{"compound": "MoSSe", "space_group": "P-6m2", "system": "-2.4% uniaxial strain along [1-100]", "method": "PBE+D3(BJ)", "calculated band gap [eV]": 0.78, "measured": "MoSSe (P3m1): optical gap = 1.68 eV (film, 1 layer, photoluminescence)"}
{"compound": "Sr4Nb2O9", "space_group": "P-3m1", "method": "AM05", "calculated band gap [eV]": 3.03}
{"compound": "H6LaO6Y", "space_group": "P-6", "method": "LAK", "calculated band gap [eV]": 4.11}
{"compound": "Ge2MoTi", "space_group": "P-6m2", "system": "+1.6% biaxial strain in the (0001) plane", "method": "DFT-LDA", "calculated band gap [eV]": 0.00}